| Compound | Symmetry | Method | Volume [Å³ per atom] | experiment |
|---|---|---|---|---|
| monoclinic Hg₃MgS₄ | No. 12 | r2SCAN meta-GGA | 21.7 | - |
| Li2CdSiS2Se2 | Cc | DFT (PBEsol) | 21.9 | - |
| Cu2NiSn | P4/nmm | DFT (PBEsol) | 13.3 | Cu2NiSn (Fm-3m): volume 13.26 Å³/atom (diffraction) |
| monoclinic Ga₄BAs₃Sb₂ | No. 8 | MACE-MPA-0 (machine-learned potential) | 23.7 | - |